compound; symmetry; system; method; result; expt.
L10 VIr; -; -; DFT (LDA); mean atomic volume 13.2 Å3/atom; volume 14.00 Å³/atom (diffraction)
trigonal Hf₂TiS₆; P3̄m1; (0001) plane strained biaxially by +1%; HSE06+D3; min. optical phonon freq. at Γ (imag. as negative) 15.99 1/cm; -